When tetragonal Pd₂PtAu (space group P4/mmm, tetragonal) is calculated with HSE06 (remark: without LO-TO splitting), the highest zone-center phonon frequency is 202 cm⁻¹.
When Ba2Pd3P (space group Pmm2) is calculated with PBEsol (remark: without LO-TO splitting), the highest zone-center phonon frequency is 336 cm⁻¹.
When Al3N2P (space group I-4m2) (on the lattice of Ga3N2P) is calculated with HSE06 (remark: without LO-TO splitting), the highest zone-center phonon frequency is 646 cm⁻¹.
When LaPtGe2Al (space group I4mm) is calculated with r²SCAN (remark: without LO-TO splitting), the highest zone-center phonon frequency is 346 cm⁻¹.
We ran PET-MAD-S 1.6 (machine-learned potential) on tetragonal AgCd₂AlSe₄ (space group I4̄2m, tetragonal) (remark: without LO-TO splitting) and found that its highest zone-center phonon frequency is 342 cm⁻¹.
We ran PBEsol on orthorhombic CrNi₂ (space group Cmcm, orthorhombic) (remark: without LO-TO splitting) and found that its highest zone-center phonon frequency is 320 cm⁻¹.
When cubic LiTaF₆ (lithium hexafluorotantalate) (space group Fm3̄m, cubic) is calculated with HSE06 (remark: without LO-TO splitting), the highest zone-center phonon frequency is 718 cm⁻¹.
We ran PBEsol on orthorhombic Eu₂Au₄ZnGaIn₂ (space group C222, orthorhombic) (remark: without LO-TO splitting) and found that its highest zone-center phonon frequency is 183 cm⁻¹.
When monoclinic Al₂SSe₂ (space group Cc, monoclinic) is calculated with r2SCAN+D3(BJ) (remark: without LO-TO splitting), the highest zone-center phonon frequency is 496 cm⁻¹.
We ran r²SCAN on In3Ga2Bi5 (space group R3m) (remark: without LO-TO splitting) and found that its highest zone-center phonon frequency is 180 cm⁻¹.
When orthorhombic BaSrAg₄Ge₂Si₂ (space group Amm2, orthorhombic) (under biaxial strain of +4.5% in the (001) plane) is calculated with PBEsol (remark: without LO-TO splitting), the highest zone-center phonon frequency is 308 cm⁻¹.
When BeCu2Cl4 (space group I-42m) is calculated with HSE06 (remark: without LO-TO splitting), the highest zone-center phonon frequency is 539 cm⁻¹.
We ran PBEsol on rhombohedral Sn₂Pb₃S₃Se₂ (space group R3̄m, rhombohedral) (remark: without LO-TO splitting) and found that its highest zone-center phonon frequency is 223 cm⁻¹.
When tetragonal AgCu₂AsTe₄ (space group I4̄2m, tetragonal) (under biaxial strain of +0.8% in the (001) plane) is calculated with PET-OMAD-S (machine-learned potential) (remark: without LO-TO splitting), the highest zone-center phonon frequency is 196 cm⁻¹.
When tetragonal SrLa₂S₂F₄ (space group I4/mmm, tetragonal) (under biaxial strain of -0.5% in the (001) plane) is calculated with HSE06 (remark: without LO-TO splitting), the highest zone-center phonon frequency is 380 cm⁻¹.
When orthorhombic BS (boron monosulfide) (space group Fmm2, orthorhombic) is calculated with rev-vdW-DF2 (remark: without LO-TO splitting), the highest zone-center phonon frequency is 998 cm⁻¹. Experimentally, BS (rhombohedral layered r-BS, R-3m) has a highest zone-centre phonon of 1041 cm⁻¹ (powder, Raman scattering).